Within PBEsol, LiAgTa2O6 in R32, no. 155 (+1.5% biaxial strain in the (0001) plane) is found to have a cell volume per atom of 12 Å^3/atom. ZnSnCSe in I2_12_12_1, no. 24 (-0.75% uniaxial strain along [010]) was studied in PET-OMAD-S (machine-learned potential), where its cell volume per atom equals 19 Å^3/atom. PbSnTe2 in R-3m, no. 166 was studied in r2SCAN, where its cell volume per atom equals 34 Å^3/atom. BaCaTi2O6 in Fm-3m was studied in BLYP, where its cell volume per atom equals 13 Å^3/atom. Ba3ZrTi2O9 in Amm2, no. 38 was studied in PBEsol, where its cell volume per atom equals 13 Å^3/atom. MnPS3 in C2/m was studied in rev-vdW-DF2, where its cell volume per atom equals 20 Å^3/atom. Within SevenNet-l3i5 (machine-learned potential), TaNb5As2P4 in Imm2, no. 44 (-0.5% biaxial strain in the (001) plane) is found to have a cell volume per atom of 17 Å^3/atom. Within rSCAN, SnSi3 in P3m1, no. 156 is found to have a cell volume per atom of 24 Å^3/atom. Within PET-OMat-S (machine-learned potential), galena (PbS) in Fm-3m (-0.75% biaxial strain in the (001) plane) is found to have a cell volume per atom of 27 Å^3/atom. Experimentally, unstrained PbS (Fm-3m) has a volume of 25.98 Å³/atom (200 K, diffraction). double perovskite Ca2TiSiO6 (-1.2% uniaxial strain along [001]) was studied in rigid-ion Morse (force field), where its cell volume per atom equals 10 Å^3/atom. Measurements on unstrained Ca2TiSiO6 (Fm-3m) find a volume of 10.17 Å³/atom (diffraction). Within PBE, aluminum arsenide (AlAs) (+0.8% biaxial strain in the (110) plane) is found to have a cell volume per atom of 24 Å^3/atom. In experiments on unstrained AlAs (F-43m), the volume is 22.67 Å³/atom (diffraction). ilmenite-type sodium niobate in R-3, no. 148 (-2% uniaxial strain along [11-20]) was studied in PBE, where its cell volume per atom equals 13 Å^3/atom. Experimentally, unstrained NaNbO3 (R-3) has a volume of 12.83 Å³/atom (diffraction). Within PET-OMat-S (machine-learned potential), MnFe6Co in P4/mmm, no. 123 (P4/mmm order with 100% unlike pairs) is found to have a cell volume per atom of 11 Å^3/atom. Y2ScGaN4 in P4mm was studied in r2SCAN, where its cell volume per atom equals 13 Å^3/atom. Within PET-OMAD-S (machine-learned potential), TiVMoN3 in P3m1, no. 156 is found to have a cell volume per atom of 9 Å^3/atom. Within rigid-ion Morse (force field), Si2SnGeO8 in Cmm2, no. 35 is found to have a cell volume per atom of 9 Å^3/atom. In2TeS in Fmmm, no. 69 (+0.8% biaxial strain in the (001) plane) was studied in PBEsol, where its cell volume per atom equals 28 Å^3/atom. Zn6SSe3Te2 in P3m1, no. 156 (at 4.5 GPa) was studied in Stillinger-Weber (force field), where its cell volume per atom equals 23 Å^3/atom. Within r2SCAN, VSiC2 in P6_3mc, no. 186 is found to have a cell volume per atom of 11 Å^3/atom. SiSn in P6_3/mmc, no. 194 was studied in SevenNet-l3i5 (machine-learned potential), where its cell volume per atom equals 23 Å^3/atom. t-hafnia (-2% biaxial strain in the (001) plane) was studied in MACE-MPA-0 (machine-learned potential), where its cell volume per atom equals 11 Å^3/atom. As measured, unstrained HfO2 (P21/c) has a volume of 11.53 Å³/atom (diffraction). Within LDA, vacancy-ordered double perovskite potassium hexabromostannate in Fm-3m, no. 225 is found to have a cell volume per atom of 30 Å^3/atom. Within PBEsol, WMoN2 in P-3m1, no. 164 (-1% biaxial strain in the (0001) plane) is found to have a cell volume per atom of 10 Å^3/atom. Within PET-OMat-S (machine-learned potential), ScBiAl2O6 in R3, no. 146 is found to have a cell volume per atom of 11 Å^3/atom.